Calculated properties

We ran r2SCAN meta-GGA on Lu2 P1 S1 in P4/mmm, #123 and found that its net spin moment is 0.00 μ_B/atom.
When O8 Pt3 Zn2 in P6_3mc, #186 (temperature: 300) is calculated with DFT (PBEsol), the largest eigenvalue of the κ_l tensor at 300 K (Peierls–Boltzmann equation, DFT-PBEsol) is 19.93 W/m-K, the average κ_L at 300 K without isotope scattering (PBEsol, phonon BTE) is 15.33 W/m-K, the 4ph share of the total scattering rate of heat-carrying phonons in a PBEsol phonon BTE calculation at 300 K is 6 % and the thermal-conductivity-weighted median phonon mean free path Λ_50 at 300 K (Boltzmann transport, PBEsol) is 85.1 nm.
Experimentally, As4 Ta5 (I4/m) has a volume of 18.29 Å³/atom (diffraction). We ran r2SCAN meta-GGA on As4 Ta5 in I4/m, #87 and found that its V/N is 18.5 Å^3/atom.
When La4 Si3 in I4/mmm, #139 is calculated with r2SCAN meta-GGA, the formation energy per atom is -0.51 eV per atom.
We ran r²SCAN+rVV10 on NaOH·2H2O in Amm2, #38 and found that its formation energy per atom is -1.20 eV per atom.
When Mg1 Pd1 Sr1 in Pnma, #62 is calculated with r2SCAN meta-GGA, the α_sol (flat surface) is 35 %, the LSPR quality factor −ε′/ε″ (λ = 633 nm) is 0.73, the reflectance at 633 nm is 65 % and the daylight transmittance at a film thickness of 10 nm is 38 %.
We ran r²SCAN, from the optical spectrum on Au2 Cl2 O4 Sr3 in I4/mmm, #139 and found that its free-carrier plasma energy is 3.74 eV.
We ran r2SCAN meta-GGA on Bi1 K1 O3 Sr1 in P-3, #147 (temperature: 300) and found that its highest principal lattice thermal conductivity (LTC) at 300 K from an r2SCAN phonon BTE calculation is 1.72 W/m-K, its lowest directional κ_L at 300 K (r2SCAN, phonon BTE) is 1.46 W/m-K, its κ_L anisotropy (max/min) at 300 K from the r²SCAN phonon BTE is 1.17, its κ_L (avg., isotopically pure, 300 K, r2SCAN-BTE) is 1.55 W/m-K, its mean relative phonon linewidth at 300 K (BTE, r2SCAN) is 5.4 % and its fraction of the phonon thermal conductivity carried by interband tunneling at 300 K (r2SCAN BTE) is 18 %.